Heusler GaMnRu₂ by SCAN -> formation energy from the elements -0.3 eV atom⁻¹
higher manganese silicide Mn₁₅Si₂₆ by DFT-r2SCAN -> mean atomic volume 12 Å^3/atom; vs observed: volume = 12.18 Å³/atom (diffraction)
Ga₃Ce₃Ge₂O₁₀S₃ in P6̄2c by rev-vdW-DF2 -> formation energy from the elements -2.2 eV atom⁻¹
PbBrF (lead bromide fluoride) in P4/nmm by rVV10 -> lattice parameter a 4.232 Å, lattice parameter c 7.658 Å; vs observed: a = 4.188, c = 7.605 Å (tetragonal)
Na₂SiO₃ (disodium metasilicate) in Cmc2₁ by r²SCAN+rVV10 -> cohesive energy per atom 5.19 eV atom⁻¹
monoclinic europium orthophosphate by B3LYP -> total magnetic moment per atom 1.0 μ_B/atom
triphylite (lithium ferrophosphate) by r²SCAN+U -> formation energy from the elements -2.4 eV atom⁻¹; vs observed: formation enthalpy = -1616 kJ/mol (triphylite, 298 K)
MnV2O4 in Fd-3m by r²SCAN0 -> calculated bandgap energy 3.9 eV